Formula; Space group; System; Method; Volume V from the Hammer–Hansen–Nørskov functional (RPBE) [Å^3/atom]; RPBE enthalpy of formation ΔH_f at 0 K [eV per atom]; measured
AuLi2Sb; F-43m; compare: mixture; RPBE; 18.63; -0.524; volume = 16.71 Å³/atom (diffraction)
Ir3ScB; Pm-3m; compare: mixture; RPBE; 14.44; -0.642; volume = 12.79 Å³/atom (diffraction)